With r2SCAN meta-GGA, we obtain for Sn2Au3Pd4 (010) (space group C2/m) (film thickness 6.2 Å) a computed energy band gap of 0.00 eV.
With HSE06 hybrid DFT, we obtain for the (001) surface of Ru3Rh2CoAl6 (space group Immm) (6.3 Å film) a computed energy band gap of 0.00 eV.
With HSE06 hybrid DFT, we obtain for Mg2B (010) (space group C2/m) (film thickness 9.4 Å) a computed energy band gap of 0.00 eV.
With HISS, we obtain for VTa8 (space group I4/mmm) a computed energy band gap of 0.00 eV.
Calculations on Pd3Cu (space group P63/mmc) with rMS-RPBEl yield a computed energy band gap of 0.00 eV.
Experiment gives SnHgCu2S4 (I-42m) an optical gap of 0.9 eV (at an unstated temperature). With HSE06 hybrid DFT, we obtain for SnHgCu2S4 (space group Pmn2_1) a computed energy band gap of 0.74 eV.
When BiAgOS (P4/nmm) is measured, the band gap is 1.5 eV (tetragonal ZrSiCuAs type, powder, diffuse reflectance UV-Vis). With DD-r²SCANH, we obtain for BiAgOS (space group P4/nmm) a computed energy band gap of 1.35 eV.
Calculations on HgCs2ClBr3 (100) (space group Immm) (film thickness 5.4 Å) with HISS+SOC yield a computed energy band gap of 3.12 eV.
With DFT-LDA, we obtain for a (10-10)-oriented film of CdSe (~11 Å thick, outermost Se replaced by Te) a computed energy band gap of 0.73 eV.
With r²SCAN+SOC, we obtain for InZn2Ba4 (space group R-3m) a computed energy band gap of 0.00 eV.
Calculations on AlGa4InSb6 (010) (space group Cm) (film thickness 13.1 Å) with MS0 yield a computed energy band gap of 0.93 eV.
Calculations on V2PtTe6 (space group C2/m) with HSE06+D3(BJ) yield a computed energy band gap of 0.00 eV.
Experiment gives InSe (ε and β) a band gap of 1.25 eV (298 K, direct, approximate). With evGW0@PBEsol, we obtain for InSe (space group R-3m) a computed energy band gap of 1.11 eV.
Calculations on OsFrF6 (11-20) (space group R-3) (film thickness 12.1 Å) with r²SCAN+D3(BJ)-ATM yield a computed energy band gap of 1.99 eV.
Calculations on NiScMg (001) (space group Cmcm) (film thickness 7.5 Å) with HSEsol yield a computed energy band gap of 0.00 eV.
With HSE06 hybrid DFT, we obtain for Ti2CoGe2 (100) (space group P4/mbm) (film thickness 6.1 Å) a computed energy band gap of 0.00 eV.
As measured, Al2O3 (α, R-3c) has a band gap of 8.8 eV (300 K). With DFT (PBEsol), we obtain for Al2O3 (space group P63/mmc) a computed energy band gap of 4.25 eV.
With r2SCAN meta-GGA, we obtain for a two-dimensional (2D) nanosheet of MoNbTiS6 a computed energy band gap of 0.00 eV.
Calculations on a sheet of PtSSe (space group Cm) (2 layers) with r²SCAN+D3(BJ) yield a computed energy band gap of 0.92 eV.
With r2SCAN meta-GGA, we obtain for In2CuAg2Au3 (space group Cm) a computed energy band gap of 0.00 eV.
Calculations on a (100)-oriented film of CuPt2Hf (thickness ≈ 8 Å, indexed as {110} in the underlying tetragonal cell) with HSE06 hybrid DFT yield a computed energy band gap of 0.00 eV.
Experimentally, Sb2S3 (stibnite, Pnma) has a band gap of 1.72 eV. With HSE06+D3(BJ), we obtain for Sb2S3 (space group P2_1/m) a computed energy band gap of 1.47 eV.
With HSE06 hybrid DFT, we obtain for Cs4TeHI (100) (space group I4mm) (film thickness 8.5 Å) a computed energy band gap of 1.20 eV.
Calculations on SnCuAuAg (space group P2_1/m) with DFT (PBEsol) yield a computed energy band gap of 0.00 eV.
Calculations on SnZrHf (001) (space group Pnma) (film thickness 13.6 Å) with HSE06 hybrid DFT yield a computed energy band gap of 0.00 eV.
Calculations on Ni4Zr3Si2 (10-10) (space group P-62m) (film thickness 21.8 Å) with r²SCAN+rVV10 yield a computed energy band gap of 0.00 eV.
With HSE06 hybrid DFT, we obtain for Sn6AuNi (10-10) (space group R-3) (film thickness 5.5 Å) a computed energy band gap of 0.00 eV.
With HSE03, we obtain for the (10-10) surface of YPd2Sb (space group P63/mmc) (11.7 Å film) a computed energy band gap of 0.00 eV.
Calculations on Pt2Ir (space group P-3m1) with HSE06 hybrid DFT yield a computed energy band gap of 0.00 eV.
With WC, we obtain for RhRuCa2O6 (space group C2/m) a computed energy band gap of 0.00 eV.
With HSE06 hybrid DFT, we obtain for PdTl6 (space group P4/mmm) a computed energy band gap of 0.00 eV.
With DFT-LDA, we obtain for AlCa2Si (010) (space group Amm2) (film thickness 19.9 Å) a computed energy band gap of 0.00 eV.